LDA predicts that PbMgSe2 (R-3m) (remark: doubtful: it includes the strain energy of another functional's geometry) has an E_form of -0.87 eV atom⁻¹.

PET-OMAD-S (machine-learned potential) predicts that W7Ta (Pm-3) (remark: without LO-TO splitting) has an ω_max(Γ) of 226 cm^-1.

Measurements on unstrained AgCd (Pm-3m) find a volume of 18.46 Å³/atom (diffraction). PBEsol gives B2 AgCd (uniaxial [111] strain of +1.2%) a volume per atom of 18.2 Å3/atom.

In experiments on FeSi (cubic FeSi (B20), P213) at ambient pressure, the smallest direct gap is 0.07 eV (single crystal, 7 K, spectroscopic ellipsometry). MS2 predicts that epsilon-FeSi (P2_13) (at 8 gigapascals) has a calculated direct gap Eg,dir of 0.614 eV.